Computed values

| Formula | Symmetry | Case | measured | Theory | Remark | Result |
|---|---|---|---|---|---|---|
| Ta$_{3}$Fe$_{2}$Au | No. 123 | keeping the Zr$_{3}$Fe$_{2}$Au lattice | - | DFT-r2SCAN | - | magnetization M 0.5 μ_B/atom |
| CoAgBi6 | R-3 | on the lattice of CoAgSn6 | - | BEEF-vdW | - | calculated energy band gap 0.0 eV |
| Be$_{8}$HfTa$_{3}$ | No. 69 | - | - | HISS | - | cell volume per atom 12 Å³/atom |
| Ni$_{3}$Sn | No. 225 | - | volume = 13.37 Å³/atom (diffraction) | optB88-vdW | - | cell volume per atom 13 Å³/atom |
| Pt$_{2}$CuAl | No. 65 | - | - | DFT-r2SCAN | - | calculated energy band gap 0.0 eV |
| Pb$_{6}$SSe$_{4}$Te | No. 156 | - | - | DFT-r2SCAN | doubtful | length of lattice vector c 21.49 Å |
| tetragonal AuBr3Cs perovskite | - | - | - | DFT-PBEsol | - | orientationally averaged effective hole mass (harmonic average) 0.128 m₀ |
| HfSi | No. 216 | - | - | DFT-HSE06 | doubtful: it includes the strain energy of another functional's geometry | total energy with respect to the Pnma structure 1411 meV per atom |
| NbSn2S6 | P-31m | - | - | DFT-HSE06 | - | density of states N(E) averaged over approximately E$_{F}$ ± 0.2 eV 0.179 states/eV per atom |
| Ga3In4BN8 | P3m1 | - | - | DFT-r2SCAN | - | cell volume per atom 13 Å³/atom |
| Ag$_{2}$SnSe$_{3}$ | No. 36 | (001) in-plane biaxial strain of -1.5% | - | DFT-r2SCAN | - | longest Ag–neighbour distance in the first coordination sphere 2.680 Å; perpendicular strain ε$_{⊥}$ along the (001) normal 1.475 % |
| NaBaAs | P-62m | - | - | DFT-PBEsol | - | cell volume per atom 30 Å³/atom |